First-principles data

With r2SCAN, we obtain for trigonal Sn2CdS2Se in P3m1, No. 156 (remark: doubtful: the gap is so narrow that the bands may be inverted) a conduction-band effective mass of 0.24 m_e.

Calculations on rhombohedral Y2ScInN4 in R3m, No. 160 with PET-OMAD-S (machine-learned potential) yield a compression modulus of 174 GPa.

With r2SCAN, we obtain for tetragonal Fe2Co3Ni in P4mm, No. 99 a calculated band gap of 0.00 eV.

With r2SCAN, we obtain for monoclinic Cd5ZnS4Te2 in Cm, No. 8 a formation energy of -0.72 eV/atom.

With r2SCAN+SOC, we obtain for orthorhombic In4GaPAs4 in Imm2, No. 44 (-0.8% axial strain in the [010] direction) an E_strain of 0.476 meV/atom and a stress along the uniaxial loading direction (positive for tension) of -0.713 GPa.

Calculations on tetragonal In3Sc2Os in P4/mmm, No. 123 with WC (remark: doubtful: it includes the strain energy of another functional's geometry) yield a formation energy of -0.31 eV/atom.

Calculations on MnCu2Al Heusler alloy with PBEsol yield a V/N of 12.5 Å³/atom. Measurements on MnCu2Al (Fm-3m) find a volume of 13.17 Å³/atom (diffraction).

With r2SCAN, we obtain for Ir5Co3 in P4/mmm a N(E) within ~0.2 eV of EF of 1.094 states/eV per atom, a spin polarization around the Fermi energy of -7.57 % and a largest local spin magnetic moment μ_spin of 1.915 Bohr magnetons.